NiCoS2 (R-3m) / PBEsol / mean atomic volume 15 A^3/atom
monoclinic CoMg2O6Sr3 (C2) / r2SCAN+rVV10 / mean atomic volume 15 A^3/atom
Ba2Cu2In (Immm) / PET-OMat-S (machine-learned potential) (remark: doubtful: it relaxed to a cell whose proportions differ from the given one's by over 8%) / mean atomic volume 29 A^3/atom
tetragonal B4BiP2Sb (P-4m2) / HISS / mean atomic volume 15 A^3/atom
RbCs2As (Fm-3m) / r²SCAN / mean atomic volume 42 A^3/atom
2H-CSi (P63mc), ε_[1-100] = +0.8%, uniaxial / GFN1-xTB (tight binding) / mean atomic volume 11 A^3/atom [measured: unstrained CSi (P63mc): volume 10.34 Å³/atom (diffraction)]
monoclinic O4TiZr (C2), (001) in-plane biaxial strain of +1.5% / rigid-ion Morse (force field) (remark: doubtful) / mean atomic volume 13 A^3/atom
orthorhombic Hf2O2PbS4Sr (Imm2) / MACE-MPA-0 (machine-learned potential) / mean atomic volume 21 A^3/atom
tetragonal CuInPd2 (I4/mmm) / N12 / mean atomic volume 15 A^3/atom
rhombohedral Ag3Pt2 (R-3m) / HISS / mean atomic volume 16 A^3/atom
orthorhombic Au2Si5Sr2Zn (Amm2), ε_[100] = -0.5%, uniaxial / r2SCAN+SOC / mean atomic volume 20 A^3/atom
hexagonal Al3LaNi2 (P6/mmm) / HSE12s / mean atomic volume 17 A^3/atom [measured: Al3LaNi2 (Cmcm): volume 17.06 Å³/atom (diffraction)]
trigonal Au2BiCuIn (P3m1) / LDA / mean atomic volume 20 A^3/atom
tetragonal Hf4RhZn (P4/mmm) / TPSS / mean atomic volume 19 A^3/atom
CuHg2GaTe4 (I-42m) / optPBE-vdW / mean atomic volume 33 A^3/atom
NaLiS (P4/nmm) / PET-OMAD-S (machine-learned potential) / mean atomic volume 17 A^3/atom
rhombohedral Br6CdSi (R-3) / optB88-vdW / mean atomic volume 27 A^3/atom
rhombohedral AlNTi2 (R3m) / r²SCAN / mean atomic volume 13 A^3/atom
tetragonal Hf2O8SiZr (I-42m) / PET-OMat-S (machine-learned potential) / mean atomic volume 11 A^3/atom
rhombohedral Ba2LaNbO6 (R-3), (0001) in-plane biaxial strain of -1.6% / PBEsol / mean atomic volume 16 A^3/atom [measured: unstrained Ba2LaNbO6 (C2/m): volume 16.10 Å³/atom (diffraction)]
monoclinic Ag2CdGeSeTe3 (Cm), ε_[100] = +2%, uniaxial / optB88-vdW / mean atomic volume 32 A^3/atom
rhombohedral Cd2SSe (R3m) / LDA / mean atomic volume 26 A^3/atom
tetragonal Co2GeLa2Si (P4mm) / MACE-MPA-0 (machine-learned potential) / mean atomic volume 20 A^3/atom
NaZnSeH (R-3m), -0.75% biaxial strain in the (11-20) plane / r²SCAN / mean atomic volume 18 A^3/atom